Calculated properties

Task: estimate the RPBE result for Gd(NO<sub>3</sub>)(OH)<sub>2</sub> (space group P2<sub>1</sub>, monoclinic) (remark: it relaxed far from the starting structure).
Answer: unit cell dimension a 6.645 Å, unit-cell parameter b 3.840 Å, c 8.372 Å and unit cell parameter beta 94.79 °

Task: estimate the AM05 result for Ni<sub>2</sub>Mo<sub>3</sub>O<sub>8</sub> (space group P6<sub>3</sub>mc, hexagonal).
Answer: unit cell dimension a 5.721 Å and c 9.712 Å
When Ni2Mo3O8 (P63mc) is measured, a = 5.747, c = 9.863 Å (15 K, neutron powder diffraction).

Q: What does rev-vdW-DF2 give for NaBH<sub>4</sub> (space group P4<sub>2</sub>/nmc, tetragonal)?
A: The unit cell dimension a is 4.302 Å and the c is 5.818 Å.
When NaBH4 (P42/nmc) is measured, a = 4.332 Å (low-temperature tetragonal, below 190 K, X-ray diffraction).

Q: What does vdW-DF2 give for Ca<sub>2</sub>CuO<sub>3</sub> (space group Immm, orthorhombic)?
A: The unit cell dimension a is 3.323 Å, the unit-cell parameter b is 3.886 Å and the c is 12.409 Å.
In experiments on it, a = 3.259, b = 3.779, c = 12.239 Å (diffraction, on the paper's own axes).

Task: estimate the AM05 result for ε-FeSi (space group P2<sub>1</sub>3, cubic).
Answer: unit cell dimension a 4.396 Å
In experiments on it, a = 4.49 Å (B20, powder, mechanically alloyed, formed alongside B2 Fe(Al,Si)).

Task: estimate the PBE0 result for ilmenite FeTiO3 (space group R-3).
Answer: unit cell dimension a 5.077 Å and c 14.126 Å
Experiment gives FeTiO3 (R-3) a = 5.088, c = 14.18 Å (ilmenite, 298 K, neutron diffraction).

Q: What does r²SCAN0 give for CsTa3O6(SeO3)2 (space group P-3m1)?
A: The unit cell dimension a is 5.520 Å and the c is 10.622 Å.
Measurements on it find a = 5.515, c = 10.571 Å (293 K, diffraction).

Q: What does DFT (PBE) give for SmScO3 (space group Pnma)?
A: The unit cell dimension a is 5.803 Å, the unit-cell parameter b is 8.034 Å and the c is 5.545 Å.
As measured, it has a = 5.759, b = 7.963, c = 5.528 Å (orthorhombic perovskite, Pnma setting, powder X-ray diffraction, on the paper's own axes).

Task: estimate the DFT (r2SCAN) result for β-FeB.
Answer: unit cell dimension a 5.487 Å, unit-cell parameter b 2.927 Å and c 4.048 Å
Measurements on it find a = 5.51, b = 2.95, c = 4.06 Å (powder, room-temperature XRD, on the paper's own axes).

Q: What does vdW-DF2 give for rock salt AgBr?
A: The unit cell dimension a is 6.040 Å.
In the lab, it shows a = 5.767 Å (rock salt).

Q: What does DFT (r2SCAN) give for skutterudite IrAs<sub>3</sub>?
A: The unit cell dimension a is 8.516 Å.
When IrAs3 (Im-3) is measured, a = 8.467 Å (skutterudite, 298 K).

Task: estimate the vdW-DF3-opt2 result for HoVO4 (space group I41/amd).
Answer: unit cell dimension a 7.101 Å and c 6.257 Å
Experimentally, HoVO4 (I41/amd) has a = 7.122, c = 6.289 Å (tetragonal zircon type, 300 K, powder XRD).

Q: What does vdW-DF3-opt2 give for orthorhombic FeTe<sub>2</sub>?
A: The unit cell dimension a is 5.233 Å, the unit-cell parameter b is 6.225 Å and the c is 3.864 Å.
As measured, FeTe2 (Pnnm) has a = 5.29, b = 6.27, c = 3.86 Å (on the paper's own axes).

Q: What does OFR2 give for tetragonal Mo5Si3 (space group I4/mcm)?
A: The unit cell dimension a is 9.616 Å and the c is 4.876 Å.
As measured, it has a = 9.648, c = 4.908 Å (powder XRD).

Task: estimate the r²SCAN0 result for Zr3Al (space group Pm-3m).
Answer: unit cell dimension a 4.368 Å
Experimentally, it has a = 4.37 Å (L1_2).

Q: What does r²SCAN+D3 give for Ba<sub>3</sub>V<sub>4</sub>O<sub>13</sub> (space group C2/c, monoclinic)?
A: The unit cell dimension a is 15.958 Å, the unit-cell parameter b is 8.842 Å, the c is 10.167 Å and the unit cell parameter beta is 112.48 °.
Measurements on it find a = 16.107, b = 8.949, c = 10.171 Å (powder XRD, on the paper's own axes).

Task: estimate the HSEsol result for YCu (space group Pm-3m).
Answer: unit cell dimension a 3.449 Å
In experiments on YCu (Pm-3m), a = 3.477 Å (CsCl type).

Q: What does r²SCANh give for Co<sub>2</sub>B (space group I4/mcm, tetragonal)?
A: The unit cell dimension a is 4.911 Å and the c is 4.273 Å.
In experiments on it, a = 5.016, c = 4.22 Å (CuAl2 type, X-ray powder diffraction).

Q: What does MS2 give for monoclinic ZrO<sub>2</sub> (space group P2<sub>1</sub>/c, monoclinic)?
A: The unit cell dimension a is 5.145 Å, the unit-cell parameter b is 5.228 Å, the c is 5.319 Å and the unit cell parameter beta is 99.44 °.
In the lab, it shows a = 5.151, b = 5.212, c = 5.317 Å (high-resolution neutron powder diffraction, on the paper's own axes).

Q: What does DFT (PBE) give for BiCuOSe (space group P4/nmm, tetragonal)?
A: The unit cell dimension a is 3.955 Å and the c is 9.108 Å.
In experiments on it, a = 3.926, c = 8.925 Å (tetragonal layered, XRD refinement).

Q: What does B3LYP give for K<sub>2</sub>EuSiSe<sub>5</sub> (space group P2<sub>1</sub>/c, monoclinic)?
A: The unit cell dimension a is 12.039 Å, the unit-cell parameter b is 10.256 Å, the c is 9.240 Å and the unit cell parameter beta is 91.34 °.

Q: What does LAK give for rock salt KCl?
A: The unit cell dimension a is 6.223 Å.
Experimentally, KCl (Fm-3m) has a = 6.29 Å (298 K).

Q: What does r²SCAN+D4 give for Sc<sub>3</sub>CrO<sub>6</sub> (space group R-3, rhombohedral)?
A: The unit cell dimension a is 8.750 Å and the c is 10.183 Å.
When it is measured, a = 8.82, c = 10.22 Å.

Task: estimate the vdW-DF-cx result for zircon-type NdVO<sub>4</sub>.
Answer: unit cell dimension a 7.347 Å and c 6.416 Å
In the lab, it shows a = 7.31, c = 6.42 Å (ZrSiO4 type).

Task: estimate the optB86b-vdW result for Cs<sub>2</sub>ZnSn<sub>3</sub>Se<sub>8</sub> (space group P2<sub>1</sub>2<sub>1</sub>2<sub>1</sub>, orthorhombic).
Answer: unit cell dimension a 7.830 Å, unit-cell parameter b 12.516 Å and c 18.435 Å
In experiments on it, a = 7.815, b = 12.653, c = 18.375 Å (293 K, diffraction, on the paper's own axes).

Q: What does MS2 give for Ga<sub>2</sub>Sn<sub>2</sub>S<sub>5</sub> (space group Pna2<sub>1</sub>, orthorhombic)?
A: The unit cell dimension a is 12.526 Å, the unit-cell parameter b is 6.277 Å and the c is 10.938 Å.
Measurements on Ga2Sn2S5 (Pna21) find a = 12.41, b = 6.22, c = 10.88 Å (diffraction, on the paper's own axes).

Task: estimate the HSE06+D3 result for Zn2PN3 (space group Cmc21).
Answer: unit cell dimension a 9.276 Å, unit-cell parameter b 5.413 Å and c 4.883 Å
In experiments on it, a = 9.418, b = 5.44, c = 4.948 Å (powder X-ray diffraction, on the paper's own axes).

Task: estimate the MS2 result for monoclinic MoO2 (space group P21/c).
Answer: unit cell dimension a 5.534 Å, unit-cell parameter b 4.869 Å, c 5.633 Å and unit cell parameter beta 120.23 °
As measured, it has a = 4.86, c = 2.79 Å (distorted rutile, rutile-type tetragonal cell of distorted structure, on the paper's own axes).

Task: estimate the RPBE result for Pd (space group Fm-3m, cubic).
Answer: unit cell dimension a 3.982 Å
In experiments on it, a = 3.89 Å (cubic).

Task: estimate the rev-vdW-DF2 result for KOs<sub>2</sub>O<sub>6</sub> (space group Fd-3m, cubic).
Answer: unit cell dimension a 10.140 Å
As measured, it has a = 10.101 Å (cubic beta-pyrochlore, X-ray diffraction).

Q: What does revPBE give for C54 TiSi<sub>2</sub> (space group Fddd, orthorhombic)?
A: The unit cell dimension a is 4.829 Å, the unit-cell parameter b is 8.310 Å and the c is 8.593 Å.
Measurements on it find a = 4.8, b = 8.27, c = 8.55 Å (quoted from Rosenkranz and Frommeyer, on the paper's own axes).

Q: What does BEEF-vdW give for RbTi2(PO4)3 (space group R-3c)?
A: The unit cell dimension a is 8.417 Å and the c is 23.908 Å.
As measured, RbTi2(PO4)3 (R-3c) has a = 8.35, c = 23.43 Å (rhombohedral).